Calculated properties

Calculations on monoclinic TlSc<sub>11</sub>Al<sub>12</sub>N<sub>24</sub> (Pm, monoclinic) with r²SCAN yield a V/N of 12.3 Å³/atom.
With r²SCAN, we obtain for tetragonal DyPaO<sub>4</sub> (P4/mmm, tetragonal) a V/N of 12.8 Å³/atom.
Calculations on Zr4AlSi (I422) with r²SCAN yield a V/N of 20.2 Å³/atom.
Calculations on tetragonal YRh<sub>4</sub>Ga<sub>3</sub> (P4/mmm, tetragonal) with r²SCAN yield a V/N of 15.0 Å³/atom.
With r²SCAN, we obtain for triclinic Rb<sub>8</sub>Li<sub>8</sub>Mg<sub>7</sub>CrO<sub>16</sub> (P1, triclinic) a V/N of 14.0 Å³/atom.
With r²SCAN+rVV10, we obtain for Pb3Te4 (R-3m) a V/N of 34.1 Å³/atom.
With r²SCAN, we obtain for monoclinic Pd<sub>5</sub>B<sub>2</sub> (C2/c, monoclinic) a V/N of 12.4 Å³/atom. In the lab, it shows a volume of 12.29 Å³/atom (diffraction).
Calculations on AgAlSnSe4 (I-4) with r²SCAN+rVV10 yield a V/N of 26.7 Å³/atom.